Computed values

tetragonal LaMg₂In intermetallic [#123] | DFT (r2SCAN) | unscreened plasma energy of free electrons 3.84 eV | least unscreened plasma energy over polarisations 3.54 eV | lowest plasmon 11.40 eV | plasmonic quality −ε1/ε2 at 633 nm 0.45 | sunlight absorbed by an opaque piece 39 % | daylight through a 10 nm film 27 %
rhombohedral Cu₃NiO₆H₆Br₂ [#166] | r2SCAN+U | electron density of states mass 11 m_e | effective density of conduction states at 300 K 9.5e+20 per cm³ | distance to the next conduction band of its spin 0.16 eV | hole mass 4.8 m_e | hole density of states mass 8.0 m_e | effective density of valence states at 300 K 5.7e+20 per cm³
monoclinic Mg₂Li₂TeO₆ [#12] | r2SCAN shifted to the HSE06 gap | refractive index at 589 nm (nearly perpendicular to the ab plane) 1.72 | refractive index at 589 nm (at 5° from a) 1.75 | refractive index at 589 nm (along b) 1.77
HfTiAg4 [P4/mmm] | DFT (r2SCAN) | field gradient Vzz (Hf) 10.6 ×10²¹ V/m² | field gradient's asymmetry (Hf) 0.00 | quadrupole coupling size (Hf) 862 MHz | highest NQR line (Hf) 185 MHz | field gradient Vzz (Ti) 2.57 ×10²¹ V/m² | field gradient's asymmetry (Ti) 0.00
cubic cobalt indium sulfide (Co₄InS₈) [#216] | DFT (r2SCAN) | mean Bader charge (Co) 0.80 e | mean Bader charge (In) 1.30 e | mean Bader charge (S) -0.56 e
monoclinic lanthanum palladium scandium oxide (La₂PdScO₆) [#12] | DFT (r2SCAN) | mean spins with what they induce (Pd) 1 μB
orthorhombic yttrium zinc antimonide (Y₆Zn₂Sb) [#71] | DFT (r2SCAN) | formation energy -0.42 eV per atom
α-tellurium(IV) oxide | hybrid DFT (HSE06) | computed least direct gap 4.22 eV | computed band gap with spin-orbit coupling 4.06 eV | computed least direct gap with spin-orbit coupling 4.12 eV [measured: smallest direct gap 3.79 eV (alpha-TeO2 (paratellurite), powder, diffuse reflectance spectroscopy), band gap 3.58 eV (powder, 295 K, diffuse reflectance)]
cubic hafnium antimonide (Hf₄Sb₃) [#220] | DFT (r2SCAN) | elastic constant (C11) 227 GPa | elastic constant (C12) 58.5 GPa | elastic constant (C44) 50.5 GPa
NaLi2PS4 [I-42m] | r2SCAN shifted to the HSE06 gap | refractive index at 589 nm (across c) 2.13 | refractive index at 589 nm (along c) 2.09
CaY3Cu4 [R-3m] | DFT (r2SCAN) | shear modulus 32.6 GPa | Young's modulus 83.9 GPa | Poisson ratio 0.29 | density 5.56 g/cm³ | hydrostatic bulk modulus 65.7 GPa | universal anisotropy index 0.00
orthorhombic protactinium ruthenium boride (PaRuB₄) [#65] | DFT (r2SCAN) | reflectance (450 nm) 45 % | reflectance (550 nm) 45 % | reflectance (633 nm) 46 % | reflectance (650 nm) 46 %
orthorhombic Li₂PoO₃ [#67] | r2SCAN+rVV10 | mean Bader charge (Li) 0.90 e | mean Bader charge (Po) 2.25 e | mean Bader charge (O) -1.35 e
Na2CoS2 [Ibam] | DFT (r2SCAN) | mean spins with what they induce (Co) 2.71 μB
AgP3S6 [P2/c] | r2SCAN+rVV10 | hole mass (at 15° from a) 3.9 m_e | hole mass (across that direction) 1.0 m_e
monoclinic thallium protactinium bromide (TlPaBr₆) [#12] | hybrid DFT (HSE06) | computed least direct gap 3.39 eV | computed band gap with spin-orbit coupling 3.11 eV | computed least direct gap with spin-orbit coupling 3.15 eV